Computed values

HSE03 gives Rb2V2Br5Cl [Amm2] (remark: not the ground state) a theoretical VBM–CBM gap of 3.03 eV.
DFT-HSE06 gives Ti4Zn [I4/mmm] (+2.4% biaxial strain in the (100) plane) a theoretical VBM–CBM gap of 0.00 eV.
r2SCAN+D4 predicts that orthorhombic AlGa2N2P [Imm2] (+1.5% biaxial strain parallel to (100)) has a theoretical VBM–CBM gap of 0.32 eV.
BEEF-vdW gives cubic Laves phase Cr2Ta (+2% [111] uniaxial strain, lateral dimensions fixed) a theoretical VBM–CBM gap of 0.00 eV.
DFT (LDA) gives tetragonal GaP [I4mm] a theoretical VBM–CBM gap of 0.00 eV. Measurements on GaP (zincblende, F-43m) find a band gap of 2.3 eV (300 K).
mTASK gives B2CSe [I-42d] a theoretical VBM–CBM gap of 1.52 eV.
DFT-PBEsol gives orthorhombic HgSn3SeTe3 [Amm2] a theoretical VBM–CBM gap of 0.00 eV.
WC predicts that tetragonal Sn2Cu2Zr [I4/mmm] has a theoretical VBM–CBM gap of 0.00 eV.
HISS gives monoclinic ordered Al1.5Ga0.5O3 [Pc] ([010] axis strained uniaxially by +1%) a theoretical VBM–CBM gap of 7.48 eV. In experiments on Al1.5Ga0.5O3 (alloy, R-3c), the band gap is 7.88 eV (film, XPS energy-loss onset).
DFT-PBEsol predicts that rhombohedral Ag3Rb2KSb2 [R-3m] has a theoretical VBM–CBM gap of 1.23 eV.
rev-vdW-DF2 predicts that orthorhombic GeH3Cl [Cmc2_1] (pressure: 3 GPa) has a theoretical VBM–CBM gap of 4.30 eV.
DFT-HSE06 predicts that cubic TlIrMnTa [F-43m] has a theoretical VBM–CBM gap of 0.69 eV.